Computed values

With MACE-MPA-0 (machine-learned potential), we obtain for ordered Mg₀.₅Hg₀.₅S (R3m, rhombohedral) a Voigt–Reuss–Hill shear modulus of 16.76 GPa, a modulus of elasticity (Hill average) of 45.47 GPa, a C11 of 83.77 GPa, a C12 of 42.99 GPa, a C13 of 34.86 GPa and a C33 of 83.57 GPa. With r²SCAN, we obtain for ordered SnSi₁.₅Ge₀.₅C₂ (Cm, monoclinic) (biaxially strained by +3% in the (001) plane, cell otherwise fixed) (remark: doubtful: the k-mesh, or the interpolation on it, may be too coarse) a shortest Ge–neighbor distance in the first coordination shell of 2.289 Å and a maximum distance from Ge to its first-shell neighbors of 2.392 Å. With LDA, we obtain for wurtzite CdS (P63mc) an electron band mass of 0.10 m₀. Experimentally, it has an electron mass of 0.21 m_e (hexagonal). Calculations on Ni₄N (tetranickel nitride) (P4̄3m, cubic) with PBEsol yield an atomic volume of 10.3 A^3/atom. Calculations on a sheet of PtSSe with PBEsol yield a cell parameter a of 3.614 Å, a mean nearest-neighbour (NN) spacing of 2.428 Å, a thickness between the outermost atoms of 2.526 Å, a shortest Pt–neighbor distance in the first coordination shell of 2.405 Å and a maximum distance from Pt to its first-shell neighbors of 2.475 Å. Calculations on Sn₂N₂S (Immm, orthorhombic) with PBEsol yield a wavenumber of the lowest-lying optical phonon at the Brillouin zone centre (negative if imaginary) of 33.87 cm⁻¹. Calculations on InGa₂N₃ (I4̄m2, tetragonal) with PW91 yield a calculated energy gap of 0.71 eV. With rVV10, we obtain for CdNiCl₄ (C2/m, monoclinic) a magnetic moment per atom of 0.33 μB/atom. With PET-OMAD-S (machine-learned potential), we obtain for ZrVW (Imma, orthorhombic) an atomic volume of 17.0 A^3/atom. Calculations on gamma′-tetracobalt nitride with PBEsol yield a density of 8.389 g/cm3, a mean nearest-neighbour (NN) spacing of 1.987 Å, a cell parameter a of 3.670 Å and a mean first-shell distance at the Co site of 2.342 Å. Experiment gives Co4N (Pm-3m) a = 3.738 Å. With PBEsol, we obtain for In₄O₄SeS (P6̄m2, hexagonal) ((0001) in-plane biaxial strain of -0.5%) an atomic volume of 15.0 A^3/atom. Calculations on Hf3VS8 (P-3m1) (+2% biaxial strain in the (0001) plane) with rVV10 yield a calculated energy gap of 0.00 eV. With PBE0@PBE, we obtain for Sr₂WO₅ (Pnma, orthorhombic) a calculated minimum direct energy gap of 5.258 eV. When Sr2WO5 (Pna21) is measured, the band gap is 4.0 eV (powder, UV-vis diffuse reflectance). Calculations on Na₂LiCr₆O₁₃ (C2/m, monoclinic) with PBE+U yield a largest local magnetic moment (spin contribution) of 2.690 μ_B. Calculations on MnAl (manganese aluminum) (Pm3̄m, cubic) with LDA yield a density of 5.691 g/cm3, a mean nearest-neighbour (NN) spacing of 2.495 Å, a cell parameter a of 2.881 Å and an average distance from the Al site to its 8 nearest neighbors of 2.495 Å. In experiments on MnAl (Pm-3m), a = 2.98 Å (CsCl type). In experiments on MnAl (τ (L1_0), P4/mmm), the density is 5.2 g/cm³. With PBEsol, we obtain for MnHfO₃ (R3̄, rhombohedral) (remark: doubtful) a hole effective mass (harmonic mean over directions) of 4.882 m₀. With PBE+D3(BJ), we obtain for NbWSe₄ (C2/m, monoclinic) (biaxially strained by +2% in the (100) plane, cell otherwise fixed) a calculated energy gap of 0.00 eV. With r²SCAN, we obtain for In₂Cr₂O₇ (R3̄m, rhombohedral) a magnetic moment per atom of 0.10 μB/atom. Calculations on alpha-Ga2O3 (R-3c) (+1% biaxial strain in the (0001) plane) with PBEsol (remark: without LO-TO splitting) yield a top zone-centre optical mode of 656 cm⁻¹. Measurements on Ga2O3 (corundum, R-3c) find a highest zone-centre phonon of 686.7 cm⁻¹ (film, Raman scattering). Calculations on NaIO₂F₂ (Cmcm, orthorhombic) ((010) in-plane biaxial strain of +2.4%) with PBEsol (remark: doubtful) yield a mean nearest-neighbour (NN) spacing of 1.970 Å, a shortest Na–neighbor distance in the first coordination shell of 2.326 Å and a maximum distance from Na to its first-shell neighbors of 2.426 Å. With PBEsol, we obtain for Ti₅Mo₂C₃N₄ (Cm, monoclinic) ((001) in-plane biaxial strain of -3%) a maximum distance from Ti to its first-shell neighbors of 2.129 Å and a strain perpendicular to the (001) plane of 2.285 %. With r²SCAN, we obtain for SbFeO₂F₂ (C2/c, monoclinic) (at 8 gigapascals) a magnetic moment per atom of 0.00 μB/atom. Calculations on Cd₂HgS₃ (P3m1, trigonal) ((0001) in-plane biaxial strain of +2%) with PBE (remark: without LO-TO splitting) yield a top zone-centre optical mode of 270 cm⁻¹. With r2SCAN0, we obtain for HfTiO4 (Cmmm) a calculated minimum direct energy gap of 4.761 eV.